ZrSi3C4 (space group P-4m2) by r²SCAN -> formation energy -0.2 eV per atom
Ba2Ag5BiSe3S3 (space group Cm) by optB86b-vdW -> computed band-gap energy 1.0 eV
Li2BrClF8 (space group P-4) by DFT-LDA -> electron band mass 3.26 mₑ
LiIBr2 (space group P63/mmc) by GGA-PBEsol (remark: doubtful) -> static relative permittivity 12
Al3BN4 (space group P-43m), -0.5% biaxial strain in the (110) plane by GGA-PBEsol -> static relative permittivity 10
CsHS (space group P21/m) by AM05 -> computed smallest direct gap 3.197 eV
NbAu4 (space group Fmmm) by SevenNet-0 (machine-learned potential) (remark: doubtful: it relaxed to a cell whose proportions differ from the given one's by over 8%) -> V/N 18 Å^3/atom
alpha-NiS (space group P63/mmc) by HSE (remark: without LO-TO splitting) -> highest phonon wavenumber at q = 0 (without LO–TO splitting) 281 1/cm [observed: NiS (R3m): highest zone-centre phonon 370 cm⁻¹ (Raman)]
gamma-TeO2 (space group P212121), -2.4% uniaxial strain along [100] by HSE -> computed smallest direct gap 4.462 eV [observed: unstrained TeO2 (alpha-TeO2 (paratellurite), P41212): smallest direct gap 3.79 eV (powder, diffuse reflectance spectroscopy)]
Pb2TiS3Se3 (space group P3m1) by r²SCAN+D3(BJ) (remark: without LO-TO splitting) -> highest phonon wavenumber at q = 0 (without LO–TO splitting) 293 1/cm
Al3As2Sb (space group I-4m2), -3% biaxial strain in the (001) plane by r²SCAN -> lattice strain perpendicular to the (001) planes 2.805 %
Al3NAs2 (space group I-4m2), at 8 GPa by PET-OMat-S+D3(BJ) (machine-learned potential) -> V/N 16 Å^3/atom
GeSi5N8 (space group F-43m), +1.6% uniaxial strain along [111] by HSE -> computed band-gap energy 4.7 eV
TaAu3 (space group P4/mmm) by DFT-LDA -> formation energy -0.1 eV per atom
Ag2ZnSiO4 (space group Pc), +3% biaxial strain in the (001) plane by PET-MAD-S 1.6 (machine-learned potential) -> E_strain 7.399 meV atom⁻¹, mean in-plane stress (negative in compression) 3.059 GPa
Sn2Ge3SeTe4 (space group R3m), -2.4% biaxial strain in the (11-20) plane by rVV10 -> min. optical phonon freq. at Γ (imag. as negative) 28.89 1/cm
TaPt (space group Cmcm) by r²SCAN -> formation energy -0.6 eV per atom
MgLiAgTiSe4 (space group I-4) by r²SCAN -> computed band-gap energy 1.5 eV
CsNaO (space group P4/nmm) by r²SCAN (remark: doubtful) -> harmonic mean of the directional hole effective masses 3.168 mₑ
SrPt2Cd3 (space group P6/mmm) by mBEEF -> electronic density of states near the Fermi level (within about 0.2 eV) 0.358 states/eV per atom
Li4AgBr5 (space group R3m) by PET-OMat-S (machine-learned potential) -> V/N 27 Å^3/atom
AgZn2AlO4 (space group I-42m) by DFT-LDA -> V/N 12 Å^3/atom
Ni2C (space group I4/mcm) by GGA-PBEsol -> electronic density of states near the Fermi level (within about 0.2 eV) 0.382 states/eV per atom
RbScTe2 (space group R-3m) by GGA-PBEsol -> harmonic mean of the directional hole effective masses 0.270 mₑ, Voigt–Reuss–Hill shear modulus 19.22 GPa, modulus of elasticity (Hill average) 48.19 GPa, elastic stiffness c11 58.81 GPa, elastic stiffness c12 17.07 GPa